DFT-PBEsol predicts that triclinic WZrS4 (space group P1, #1) (remark: doubtful: it includes the strain energy of another functional's geometry) has an energy relative to the I-4 order of -49.18 meV/atom.
DFT-PBE gives orthorhombic Sc4O4TeSe (space group Cmmm, #65) (remark: doubtful) a mean electron effective mass of 2.04 m_e.
DFT-PBEsol predicts that tetragonal InGa2PBi2 (space group I-4m2, #119) (under biaxial strain of -1.5% in the (001) plane) has a strain normal to the (001) plane of 1.670 %.
DFT-PBE gives tetragonal La2TiFeO6 (space group P4/mmm, #123) a lattice constant a of 3.905 Å, a lattice constant c of 7.951 Å, a density of 6.541 g/cm³ and a mean distance to the nearest neighbour of 2.096 Å.
PET-MAD-S 1.6 (machine-learned potential) gives rhombohedral VNbCB (space group R3m, #160) ([0001] axis strained uniaxially by +3%) a volume of 11 Å³/atom.
PW91 predicts that a sheet of ReSeTe has a density of states within about 0.2 eV of the Fermi level of 0.783 states/eV per atom.
DFT-PBE gives tetragonal La2FeAlO6 (space group P4/mmm, #123) a lattice constant a of 5.419 Å, a lattice constant c of 3.790 Å, a density of 6.814 g/cm³ and a mean distance to the nearest neighbour of 2.055 Å.
PBE+D3(BJ) predicts that trigonal HfSnSSe3 (space group P3m1, #156) (at p = 3 GPa) has a lowest optical phonon at the zone centre (negative if imaginary) of 33.01 cm⁻¹.
DFT-PBEsol predicts that tetragonal Gd2AuSn4 (space group P-4m2, #115) (lattice parameters set to Gd2AuBi4 values) has a largest spin moment on one atom of 6.790 μB.
PBE+D3(BJ) predicts that hexagonal WSeTe (space group P-6m2, #187) (under biaxial strain of +1% in the (0001) plane) (remark: doubtful) has a mean electron effective mass of 0.45 m_e.
PET-OMat-S (machine-learned potential) predicts that monoclinic Ga3As3N8 (space group Pm, #6) has a volume of 13 Å³/atom.
GFN1-xTB (tight binding) predicts that W4S5Se3 (space group P1) has an energy relative to the Cm order with 45% unlike pairs of -1.770 meV/atom.
DFT-PBE predicts that tetragonal Sr2NbSnO6 (space group P4/mmm, #123) has a density of 5.752 g/cm³, a mean distance to the nearest neighbour of 2.207 Å, a lattice constant a of 4.112 Å, a lattice constant c of 8.244 Å and a mean distance from the Sr site to its 12 nearest neighbours of 2.910 Å.
DFT-PBE gives tetragonal Sc2NiGa8 (space group P4/mmm, #123) a largest spin moment on one atom of 0.000 μB.
DFT-PBE gives a sheet of BiSbSe3 (uniaxial strain ε_xx = +1%, x ∥ shortest lattice vector) an electron affinity of 5.1 eV.
DFT-PBE gives orthorhombic CdZn2S2Te (space group Imm2, #44) (lattice parameters set to MgZn2S2Te values) (remark: without LO-TO splitting) a highest zone-center phonon frequency of 289 cm-1.
DFT-PBEsol predicts that LiPtIn2 (space group Fm-3m) has a density of states within about 0.2 eV of the Fermi level of 0.248 states/eV per atom, a mean Fermi velocity of 10.88 10⁵ m/s, a shear modulus (Hill average) of 35.52 GPa, a Young's modulus (Hill average) of 95.33 GPa, an elastic constant C11 of 120.0 GPa and an elastic constant C12 of 90.55 GPa.
PET-MAD-S 1.6+D3(BJ) (machine-learned potential) gives rhombohedral Sb2SSeTe (space group R3m, #160) (under biaxial strain of +0.75% in the (0001) plane) a volume of 28 Å³/atom.
HSE03 predicts that monoclinic Na2PbO2 (space group C2/c, #15) (lattice parameters set to Ag2PbO2 values) has a calculated band gap of 2.4 eV.
DFT (r2SCAN) predicts that tetragonal Pb2FeHgO4 (space group P4/mmm, #123) (remark: doubtful: it includes the strain energy of another functional's geometry) has a formation energy of -1.0 eV/atom.
revPBE predicts that orthorhombic AgIn2Au (space group Cmmm, #65) (remark: doubtful: it includes the strain energy of another functional's geometry) has a formation energy of 0.1 eV/atom.
DFT-PBE predicts that trigonal HfZr2N3 (space group P-3m1, #164) (remark: doubtful: it includes the strain energy of another functional's geometry) has an energy relative to the P-6m2 order of 0.953 meV/atom.
DFT-PBE predicts that rhombohedral InGaAl2O6 (space group R3, #146) has a calculated smallest direct gap of 3.106 eV.
DFT-PBEsol gives a sheet of TiSn2S6 (-1.5% in-plane biaxial strain) a mean distance to the nearest neighbour of 2.479 Å, a height between the outermost atoms of 2.994 Å, a shortest distance from Ti to its first shell of neighbours of 2.431 Å and a longest distance from Ti to its first shell of neighbours of 2.456 Å.
DFT-PBE gives wurtzite CdS a volume of 26 Å³/atom. In the lab, it shows a volume of 25.12 Å³/atom (diffraction).
DFT-PBE predicts that trigonal MgCd2Co3O6 (space group P3m1, #156) has a formation energy of -1.1 eV/atom.
DFT-PBEsol predicts that cubic Cs4SnS4 (space group P-43m, #215) has a volume of 37 Å³/atom.
DFT (LDA) gives ZnSnPAs (space group I212121) a formation energy of -0.1 eV/atom.
DFT (LDA) gives C11b NbSi2 (under biaxial strain of +1% in the (001) plane) a lattice constant a of 3.276 Å, a lattice constant c of 8.124 Å, a density of 5.677 g/cm³, a mean distance to the nearest neighbour of 2.682 Å, a shortest distance from Nb to its first shell of neighbours of 2.685 Å and a longest distance from Nb to its first shell of neighbours of 2.705 Å. As measured, unstrained NbSi2 (P6222) has a density of 5.7 g/cm³ (X-ray).
PET-OMAD-S (machine-learned potential) gives B11 ZrAg a lowest optical phonon at the zone centre (negative if imaginary) of 127.6 cm⁻¹.
DFT-PBE predicts that tetragonal Fe6Co6PtNi (space group P4mm, #99) (at p = 4 GPa) has a lattice constant a of 2.832 Å, a lattice constant c of 20.19 Å, a density of 9.667 g/cm³, a mean distance to the nearest neighbour of 2.439 Å, a shortest distance from Pt to its first shell of neighbours of 2.645 Å and a longest distance from Pt to its first shell of neighbours of 3.042 Å.
MACE-MPA-0 (machine-learned potential) predicts that monoclinic Mg3Cd4HgTe8 (space group Pm, #6) (remark: without LO-TO splitting) has a highest zone-center phonon frequency of 235 cm-1.